Task: estimate the r2SCAN+D3 result for YbCl2 (#61).
Answer: a-axis lattice constant 6.597 angstrom, b 12.859 angstrom and c-axis length 6.868 angstrom
Measurements on it find a = 6.7, b = 13.18, c = 6.96 Å (diffraction, on the paper's own axes).

Task: estimate the OFR2 result for CaF2-type CoSi2.
Answer: a-axis lattice constant 5.314 angstrom
When it is measured, a = 5.36 Å (fluorite, 298 K).

Q: What does rev-vdW-DF2 give for hcp Re (#194)?
A: The a-axis lattice constant is 2.766 angstrom and the c-axis length is 4.462 angstrom.
Experiment gives it a = 2.761, c = 4.458 Å (hcp, 293 K).

Task: estimate the HSEsol result for HfAg (P4/nmm).
Answer: a-axis lattice constant 3.404 angstrom and c-axis length 6.555 angstrom

Task: estimate the DFT (PBE) result for wurtzite GaN (P63mc).
Answer: a-axis lattice constant 3.218 angstrom and c-axis length 5.243 angstrom
As measured, it has a = 3.189, c = 5.186 Å (wurtzite, quoted experimental value).

Q: What does r2SCAN+D3 give for hcp Lu?
A: The a-axis lattice constant is 3.453 angstrom and the c-axis length is 5.563 angstrom.
In the lab, it shows a = 3.5, c = 5.5 Å (293 K).

Q: What does vdW-DF3-opt2 give for SmPd2Al3 (#191)?
A: The a-axis lattice constant is 5.401 angstrom and the c-axis length is 4.215 angstrom.
When it is measured, a = 5.397, c = 4.199 Å (single crystal, 20 K, single-crystal neutron diffraction).

Q: What does hybrid DFT (HSE06) give for Sr2CuO2Cl2 (#139)?
A: The a-axis lattice constant is 3.963 angstrom and the c-axis length is 15.994 angstrom.
In the lab, it shows a = 3.975, c = 15.618 Å (diffraction).

Task: estimate the DFT-LDA result for Nowotny–Juza LiZnP.
Answer: a-axis lattice constant 5.599 angstrom
Measurements on it find a = 5.78 Å (antifluorite type).

Q: What does rev-vdW-DF2 give for alpha-Tb?
A: The a-axis lattice constant is 3.573 angstrom and the c-axis length is 5.603 angstrom.
Experiment gives Tb (P63/mmc) a = 3.604, c = 5.698 Å (hexagonal).

Q: What does DFT (PBE) give for C15 ZrMo2 (Fd-3m)?
A: The a-axis lattice constant is 7.609 angstrom.
In experiments on it, a = 7.587 Å (MgCu2 type (C15)).

Q: What does AM05 give for ThSi2-type BaGe2?
A: The a-axis lattice constant is 4.734 angstrom and the c-axis length is 14.604 angstrom.
When it is measured, a = 4.769, c = 14.737 Å.

Task: estimate the DFT (r2SCAN) result for YNiSb (#216).
Answer: a-axis lattice constant 6.336 angstrom
Experiment gives it a = 6.312 Å (diffraction).

Task: estimate the hybrid DFT (HSE06) result for AuCu3-type LuPd3.
Answer: a-axis lattice constant 4.064 angstrom
When it is measured, a = 4.036 Å (diffraction).

Q: What does rev-vdW-DF2 give for orthorhombic GdScO3?
A: The a-axis lattice constant is 5.755 angstrom, the b is 7.942 angstrom and the c-axis length is 5.481 angstrom.
In the lab, it shows a = 5.742, b = 7.926, c = 5.482 Å (diffraction, on the paper's own axes).

Task: estimate the revPBE+D3 result for Be (#194).
Answer: a-axis lattice constant 2.182 angstrom and c-axis length 3.447 angstrom
As measured, it has a = 2.29, c = 3.58 Å (hcp, 298 K).

Task: estimate the AM05 result for L12 LuPt3 (#221).
Answer: a-axis lattice constant 4.020 angstrom
In the lab, it shows a = 4.027 Å (diffraction).

Q: What does r2SCANh give for GdRh (#221)?
A: The a-axis lattice constant is 3.454 angstrom.
Measurements on it find a = 3.44 Å (CsCl type).

Q: What does BEEF-vdW give for monoclinic Cu2SnS3?
A: The a-axis lattice constant is 6.767 angstrom, the b is 11.730 angstrom, the c-axis length is 6.793 angstrom and the unit-cell angle β is 109.69 deg.
Experimentally, Cu2SnS3 (Cc) has a = 6.66, b = 11.54, c = 6.66 Å (powder, XRD, on the paper's own axes).

Q: What does revPBE+D3 give for full-Heusler Fe2MnSi?
A: The a-axis lattice constant is 5.522 angstrom.
Measurements on it find a = 5.663 Å (L21, 298 K).

Task: estimate the RPBE result for Heusler LiPd2Ge (Fm-3m).
Answer: a-axis lattice constant 6.138 angstrom
When it is measured, a = 6.01 Å (Heusler (L2_1A type), X-ray diffraction).

Q: What does MS2 give for CaZn2P2 (#164)?
A: The a-axis lattice constant is 4.004 angstrom and the c-axis length is 6.780 angstrom.
As measured, it has a = 4.038, c = 6.836 Å (CaAl2Si2 type, X-ray diffraction).

Q: What does hybrid DFT (HSE06) give for Ba3Tb2P4S16 (#60)?
A: The a-axis lattice constant is 19.347 angstrom, the b is 10.396 angstrom and the c-axis length is 12.753 angstrom.
In experiments on it, a = 19.113, b = 10.261, c = 12.616 Å (293 K, diffraction, on the paper's own axes).

Task: estimate the revPBE+D3 result for Li2PbGeS4 (I-42m).
Answer: a-axis lattice constant 6.457 angstrom and c-axis length 7.622 angstrom
Measurements on Li2PbGeS4 (I-42m) find a = 6.522, c = 7.76 Å (tetragonal, 173 K).

Task: estimate the rev-vdW-DF2 result for K2WO4 (#12).
Answer: a-axis lattice constant 12.371 angstrom, b 6.089 angstrom, c-axis length 7.543 angstrom and unit-cell angle β 115.70 deg
When it is measured, a = 12.39, b = 6.105, c = 7.56 Å (crystal structure determination, on the paper's own axes).

Q: What does rVV10 give for CsIO3 (#160)?
A: The a-axis lattice constant is 6.574 angstrom and the c-axis length is 8.101 angstrom.
Experiment gives CsIO3 (R3m) a = 6.605, c = 8.087 Å (296 K, diffraction).

Q: What does B3LYP give for Pt2B (P63/mmc)?
A: The a-axis lattice constant is 2.975 angstrom and the c-axis length is 10.440 angstrom.

Q: What does DFT (PBEsol) give for InCl3 (C2/m)?
A: The a-axis lattice constant is 6.456 angstrom, the b is 11.175 angstrom, the c-axis length is 6.705 angstrom and the unit-cell angle β is 107.70 deg.
Experimentally, InCl3 (C2/m) has a = 6.415, b = 11.09, c = 6.292 Å (229.99 K, X-ray diffraction, on the paper's own axes).

Task: estimate the RPBE result for C15 ZrCr2 (#227).
Answer: a-axis lattice constant 7.186 angstrom
Measurements on it find a = 7.204 Å (C15).

Q: What does r2SCAN-L give for B6P (R-3m)?
A: The a-axis lattice constant is 5.980 angstrom and the c-axis length is 11.831 angstrom.
In experiments on it, a = 5.989, c = 11.859 Å (powder X-ray diffraction).

Task: estimate the r2SCAN+D4 result for CsNbB2O6 (#31).
Answer: a-axis lattice constant 7.567 angstrom, b 3.976 angstrom and c-axis length 9.727 angstrom
Experiment gives it a = 7.527, b = 3.988, c = 9.717 Å (diffraction, on the paper's own axes).

Task: estimate the B3LYP result for olivine Cd2GeO4.
Answer: a-axis lattice constant 11.361 angstrom, b 6.668 angstrom and c-axis length 5.264 angstrom
In the lab, it shows a = 11.12, b = 6.57, c = 5.19 Å (diffraction, on the paper's own axes).